Computed values

monoclinic TiHfSSe2Te (space group Pm, No. 6), strained +4.5% in shear between [001] and [010] | SCAN+rVV10 (remark: doubtful: the cells may differ in a second way, such as a distortion that only some of them made, so their differences needn't come from the stated change) | density of states within about 0.2 eV of the Fermi energy 0.087 states/eV per atom
monoclinic CrTiZr4N6 (space group C2/m, No. 12) | MACE-MPA-0 (machine-learned potential) (remark: without LO-TO splitting) | highest phonon wavenumber at q = 0 (without LO–TO splitting) 864 1/cm
tetragonal SnIn3Pd12 (space group P4/mmm, No. 123) | r²SCAN | ΔE_f -0.48 eV per atom
trigonal Bi2Cu4Ni5Sb (space group P3m1, No. 156), same cell size and shape as Ni5Cu4Sn2Sb | r²SCAN | density of states within about 0.4 eV of the Fermi energy 0.478 states/eV per atom
Ta2In3 (space group P4/m) | HISS | density of states within about 0.2 eV of the Fermi energy 0.447 states/eV per atom
cubic AlRuCaBaO6 (space group F-43m, No. 216) | MVS (remark: not the ground state) | total magnetic moment per atom 0.30 μB/atom
FePt4Zn (space group P4/mmm), -3% biaxial strain in the (001) plane | HSE06 | calculated bandgap energy 0.00 eV
Zr2CrIr2CuGa2 (space group P-4m2) | PBEsol | total magnetic moment per atom 0.23 μB/atom
monoclinic C8H4As2 (space group P21/c, No. 14) | HSE06+D3 | calculated bandgap energy 1.54 eV
hexagonal PtRu9 (space group P-6m2, No. 187), strained +5.4% in shear between [1-100] and [11-20] | r²SCAN | density of states within about 0.2 eV of the Fermi energy 0.847 states/eV per atom | E(ε) − E(0) 22.82 meV atom⁻¹ | shearing stress 10.01 GPa
hexagonal Ni7Ge (space group P-6m2, No. 187) | PBEsol | softest optical mode frequency at q = 0 (negative if unstable) 116.3 1/cm
Cs2PbGe2Te4 (space group C2/m) | r²SCAN | ΔE_f -0.60 eV per atom
monoclinic V3TiO8 (space group Pm, No. 6), strained +2.4% in shear between [100] and [010] | r²SCAN | calculated bandgap energy 0.19 eV
2H-YCuO2 (space group P63/mmc), +1.2% biaxial strain in the (10-10) plane | LAK (remark: doubtful) | electron band mass 0.76 m_0
pyrochlore V2Lu2O7, ferromagnetically ordered | WC | density of states within about 0.4 eV of the Fermi energy 0.480 states/eV per atom | near-E_F spin polarization 98.23 % | largest local magnetic moment (spin contribution) 0.983 μ_B [experiment: V2Lu2O7 (Fd-3m): ordered moment 0.97 μB (powder, for V, 5 K, SQUID saturation moment per V)]
tetragonal Sc2Y6CN (space group P4/mmm, No. 123) | PBEsol | density of states within about 0.2 eV of the Fermi energy 1.428 states/eV per atom
B2 AlRu (space group Pm-3m, No. 221), (110) plane strained biaxially by -0.8% | HISS+SOC | calculated bandgap energy 0.00 eV [experiment: unstrained AlRu (Pm-3m): band gap 0 eV (metallic, no gap)]
monoclinic Co4Ir (space group C2/m, No. 12), uniaxially strained by -1.6% along [100] | PET-OMat-S (machine-learned potential) | E(ε) − E(0) 2.834 meV atom⁻¹ | axial stress under uniaxial loading (tensile positive) -4.902 GPa
In3Te2 (space group R-3m), at 1 GPa | r²SCAN | calculated bandgap energy 0.00 eV
body-centered cubic Pb | MACE-MPA-0 (machine-learned potential) | cell volume per atom 31.5 Å^3/atom [experiment: Pb (Fm-3m): volume 30.33 Å³/atom (diffraction)]
LiMgPdSn-type GaCoFeMn, (001) plane strained biaxially by +0.75% | PBEsol+DMFT | largest long-lived d-shell local moment in the paramagnetic state 3.028 μ_B | maximum equal-time d-shell moment 3.308 μ_B
orthorhombic MnCuSrGe2 (space group F222, No. 22), F222-ordered | PBEsol+DMFT (remark: not the ground state) | largest long-lived d-shell local moment in the paramagnetic state 2.881 μ_B | maximum equal-time d-shell moment 3.198 μ_B
PbZnTe2 (space group P4/mmm) | HSE06 | density of states within about 0.2 eV of the Fermi energy 0.204 states/eV per atom | mean carrier speed at the Fermi energy 7.232 10⁵ m/s
monoclinic Zn2Cd3Se3TeS (space group Cm, No. 8) | r²SCAN | calculated bandgap energy 0.84 eV